- In (Im-3m): OFR2 electronic density of states near the Fermi level (within about 0.2 eV) 0.459 states/eV per atom, Fermi velocity averaged over the Fermi surface 15.18 10⁵ m/s, Drude plasma energy ħω_p averaged over directions 10.59 eV, orientationally averaged ρλ figure of merit 6.844 10⁻¹⁶ Ω m² [observed: In (I4/mmm): plasma energy = 10.9 eV (unrestricted Drude plus two-Lorentz fit)]
- ordered Sn0.5Ge1.5C3 (I-4m2): DFT-HSE06 enthalpy of formation 0.92 eV/atom
- Sn3Ge3N8 (R-3m): DFT-PBEsol Debye temperature from elastic wave velocities 590.8 K
- SrNiSn3 intermetallic (I4mm): DFT-PBEsol out-of-plane (c-axis) ρλ product 23.30 10⁻¹⁶ Ω m²